First-principles data

At the DFT-r2SCAN level, hexagonal AlY6Si2 (P-62m) shows an average volume per atom of 26.3 Å³ per atom.

When Sn2Ag3Ge3P6 (I-43m) is measured, the volume is 20.26 Å³/atom (diffraction). According to DFT-r2SCAN, cubic Sn2Ag3Ge3P6 (I-43m) has an average volume per atom of 20.9 Å³ per atom.